First-principles data

Q: What does rev-vdW-DF2 give for hexagonal GST124 (R-3m)?
A: The V/N is 30 Å3/atom.

Task: estimate the MACE-MPA-0 (machine-learned potential) result for ordered GeS0.4Se0.6 (C2/m).
Answer: V/N 22 Å3/atom

Q: What does DFT-PBE give for AuAlSSe (R3m)?
A: The V/N is 19 Å3/atom.

Task: estimate the GFN1-xTB (tight binding) result for silicon-XII.
Answer: V/N 20 Å3/atom
Experimentally, Si (Fd-3m) has a volume of 20.02 Å³/atom (298 K, diffraction).

Task: estimate the PET-OMat-S (machine-learned potential) result for Zn6SSe5 (C2/m).
Answer: V/N 19 Å3/atom

Q: What does DFT (r2SCAN) give for MgO (Fm-3m)?
A: The V/N is 9 Å3/atom.
When MgO (Fm-3m) is measured, the volume is 9.33 Å³/atom (298 K, diffraction).

Q: What does DFT-PBEsol give for Sc2InN3 (Immm)?
A: The V/N is 12 Å3/atom.

Q: What does DFT-PBEsol give for Pd2TiNiGe2 (P-6m2)?
A: The V/N is 14 Å3/atom.